Computed values

Cd3ZnSe3Te [Pm], In substituting for Zn, 1 in 4 by HSE06 -> calculated maximum bandgap in the neighbourhood of the Fermi energy 1.351 eV, calculated highest occupied to lowest unoccupied eigenvalue gap 0.000 eV
Pd₃InSn₂ intermetallic [Cmcm], (110) surface, 12.2 Å film by AM05 (remark: doubtful: it includes the strain energy of another functional's geometry) -> surface energy 1.1 J/m^2
SnCdAsSb [Cc], (010) surface, 4.5 Å film by PBEsol -> calculated bandgap 0.9 eV
TiNbAu intermetallic [P4/nmm] by PET-MAD-S 1.6 (machine-learned potential) -> VRH shear modulus G 41.04 GPa, modulus of elasticity (Hill average) 111.8 GPa, elastic stiffness coefficient c11 159.8 GPa, elastic stiffness coefficient c12 116.9 GPa, elastic stiffness coefficient c13 121.5 GPa, elastic stiffness coefficient c33 188.6 GPa
bct Si [I4/mmm] by Tersoff (force field) -> volume 21 A^3/atom [observed: Si (Fd-3m): volume 20.02 Å³/atom (298 K, diffraction)]
Cu₃In intermetallic [I4/mmm], (100) surface, 7.6 Å film by PBEsol -> DOS within ~0.2 eV of E_F 0.367 states/eV per atom
TaMo3S6Se2 [P-6m2], Cl substituting for Se, 1 in 8 by r²SCAN+D3(BJ) -> ΔE_sub -1.4 eV
nickel tungstate [P2/c], Pd on the Ni site (PdNi), 25% Pd by HSE06 (remark: not the ground state) -> lattice parameter along the a axis 4.661 Å, lattice parameter b 5.729 Å, lattice parameter c 4.937 Å, doped-site bond distance d_avg, averaged over the 6 nearest neighbours 2.167 Å, change in cell volume per atom 2.684 %
ZrHfCS [R3m], (112̄0) surface, 8.4 Å film by r2SCAN -> electron work function 3.5 eV
Hg₂Cd₄Se₅Te [Cm], neutral Hg monovacancy (VHg) (next to 3 Se and 1 Te), 36-atom cell, from the pure elements by PBEsol (remark: doubtful) -> E_f 1.9 eV
Cd₂SSe [Cm], neutral Cd monovacancy (VCd) (site 2 of 4), 32-atom cell, from the pure elements by MACE-MPA-0 (machine-learned potential) -> E_f 2.5 eV
WFeO₄Cl [P4/nmm] by r²SCAN+rVV10+SOC (remark: not the ground state) -> net magnetic moment μ 0.7 μB per atom
Ba7Tl13ZnS14 [R3] by r²SCAN+rVV10 -> lattice parameter along the a axis 11.64 Å, lattice parameter c 27.01 Å
lutetium zirconium oxide (Lu₂Zr₂O₇) [C2/m] by PBEsol (remark: without LO-TO splitting) -> highest Γ-point phonon frequency 845 cm⁻¹
cadmium tin telluride (CdSn₄Te₅) [I4/mmm] by BEEF-vdW -> calculated bandgap 0.0 eV
NaMoF6 [Fm-3m], (001) surface, 12.5 Å film by PBEsol -> net magnetic moment μ 0.1 μB per atom